First-principles data

AgCd₂AlTe₄ in I4̄2m, at 4.5 GPa by r2SCAN → mean atomic volume 30.3 Å³/atom
Cu3Au-type MnNi₃, under biaxial strain of -1.6% in the (001) plane by TM → mean atomic volume 10.8 Å³/atom [experimental value: unstrained MnNi3 (Pm-3m): volume 11.60 Å³/atom (diffraction)]
TiW₆ in R3̄m by r2SCAN → mean atomic volume 15.8 Å³/atom
ordered ScAl₀.₅Ga₀.₅ in Fm3̄m by MS2 → mean atomic volume 18.8 Å³/atom
ZnSc₂GeO₆ in P3̄m1 by BEEF-vdW → mean atomic volume 12.9 Å³/atom
3R-MoS₂, +1% axial strain in the [0001] direction by r²SCAN+D3(BJ) → mean atomic volume 18.0 Å³/atom [experimental value: unstrained MoS2 (R3m): volume 17.61 Å³/atom (diffraction)]
LiCuGa₂S₄ in I4̄ by r²SCAN+rVV10 → mean atomic volume 18.9 Å³/atom
CsCuCl₂ in R3̄m by HSE06 (remark: doubtful: two programs disagree under PBEsol) → mean atomic volume 47.1 Å³/atom
Mn₂CoGe in F4̄3m, under biaxial strain of -3% in the (001) plane by HSE06 (remark: doubtful: the run may have ended in a false, metastable or unconverged electronic or spin state) → mean atomic volume 13.4 Å³/atom
NaCd₂InSe₂S₂ in Fmm2 by PET-MAD-S 1.6 (machine-learned potential) → mean atomic volume 27.6 Å³/atom
ScNbRuFe in F4̄3m by AM05 → mean atomic volume 14.8 Å³/atom
LiAgAl₂Se₄ in I4̄2m by r²SCAN+rVV10 → mean atomic volume 23.4 Å³/atom
Ti₂CoAl₃ in R3̄m, at 2 GPa by LDA → mean atomic volume 13.9 Å³/atom
Mg3HgS4 in P-43m by PET-OMAD-S (machine-learned potential) → mean atomic volume 23.1 Å³/atom
NaAlPH in P6₃mc, at 10 GPa by r2SCAN → mean atomic volume 14.5 Å³/atom
ordered Mo₀.₅W₀.₅O₃ in P4/n by r2SCAN → mean atomic volume 13.6 Å³/atom
Cd4Hg2STe5 in P3m1 by Stillinger-Weber (force field) → mean atomic volume 32.2 Å³/atom
Ba3P2 in P-3m1 by r2SCAN → mean atomic volume 35.9 Å³/atom
MgAl₂Se₄ in I4̄2m by LDA → mean atomic volume 24.0 Å³/atom
YCuZnAl₂ in I4mm by r2SCAN → mean atomic volume 17.6 Å³/atom
L12 TiAl₃ in Pm3̄m by mBEEF → mean atomic volume 15.4 Å³/atom
Ba₂CdWO₆ in I4/m, at 4 GPa by HSE06 → mean atomic volume 14.1 Å³/atom
TiVCu₂Ge₄ in P4mm by r2SCAN → mean atomic volume 14.4 Å³/atom
LaNi₄Si in Cmmm by BEEF-vdW → mean atomic volume 14.7 Å³/atom
MgAgAs-type TiPtGe, +2% axial strain in the [001] direction by HSE06 → mean atomic volume 17.5 Å³/atom
K₂LiScI₆ in I4/m by BEEF-vdW → mean atomic volume 39.5 Å³/atom
VTa₄TiC₆ in P3̄m1 by HISS → mean atomic volume 10.4 Å³/atom
ordered GaAl₀.₅In₀.₅NAs in Pm by PBEsol → mean atomic volume 17.1 Å³/atom
K₂ZrCl₂I₄ in C2/m by r2SCAN → mean atomic volume 37.9 Å³/atom
ZrRhSb in F-43m, +1% biaxial strain in the (110) plane by r2SCAN → mean atomic volume 21.1 Å³/atom
AlVO₄ in F4̄3m by PET-OMat-S+D3(BJ) (machine-learned potential) → mean atomic volume 21.6 Å³/atom
W2AlC in P63/mmc, -0.75% biaxial strain in the (10-10) plane by HSE06 → mean atomic volume 13.0 Å³/atom